Crystal	Symmetry	System	Theory	Remark	Result	measured
H4GaNF4	I4/mcm	-	PBE+D3(BJ)	-	mean atomic volume 9.1 A^3/atom	-
InRbS₂	I4/mcm	-	MACE-MPA-0 (machine-learned potential)	-	E_f -0.91 eV per atom	-
SnZnO₂	P4mm	-	HSE06@PBE	-	calculated bandgap energy 2.19 eV	-
Fe₂BiLaO₆	R3	+2% biaxial strain in the (0001) plane	RPBE	-	highest spin magnetic moment among all atomic sites 3.748 μ_B	-
GaInPAs	R3m	-1.2% biaxial strain in the (0001) plane	DFT-LDA	-	lattice parameter a 3.986 Å; cell length c 20.10 Å; density ρ 5.232 g/cm^3; mean nearest-neighbour distance 2.438 Å; min. In–1NN distance 2.520 Å; longest In bond length in the first coordination shell 2.531 Å	-
KSrHfBiO6	F-43m	-	DFT (PBEsol)	doubtful	average electron effective mass 0.37 m₀	-
diamond cubic elemental silicon	-	-	GFN1-xTB (tight binding)	without LO-TO splitting	top zone-centre optical mode 440 cm⁻¹	highest zone-centre phonon = 520 cm⁻¹ (diamond cubic, single crystal, micro-Raman)
In₄Ag₃	I4/mmm	-	DFT-LDA	-	electronic density of states near the Fermi level (within about 0.2 eV) 0.357 states/eV per atom	-
CsMgBi	P4/nmm	-	r2SCAN meta-GGA	-	average electron effective mass 0.12 m₀	-
SnSiO₄	C222₁	-	DFT (PBEsol)	doubtful	direction-averaged hole mass m_h (harmonic mean) 3.836 m₀	-
GaYN2	P3m1	-	PET-MAD-S 1.6+D3(BJ) (machine-learned potential)	-	mean atomic volume 14.7 A^3/atom	-
V2Co3Cu3	C2/m	-4.5% uniaxial strain along [001]	DFT (PBEsol)	-	mean atomic volume 10.9 A^3/atom	-
BaYAgCuO5	P4mm	-0.5% biaxial strain in the (001) plane	DFT (PBE)	-	lattice parameter a 3.955 Å; cell length c 8.012 Å; density ρ 6.329 g/cm^3; mean nearest-neighbour distance 2.156 Å; min. Y–1NN distance 2.414 Å; longest Y bond length in the first coordination shell 2.423 Å	-
iron monosilicide	Fm-3m	-	revPBE	not the ground state	electronic density of states near the Fermi level (within about 0.2 eV) 1.382 states/eV per atom; mean carrier speed at the Fermi energy 2.578 10⁵ m/s; electron spin polarization in an energy window around E_F -63.07 %; highest spin magnetic moment among all atomic sites 1.228 μ_B	-
Al₂SrSi₂	P-3m1	at 2 GPa	AM05	-	mean atomic volume 21.5 A^3/atom	-
NaAgNb2O6	R3	at 2 GPa	HSE06@PBE	-	calculated bandgap energy 3.90 eV	-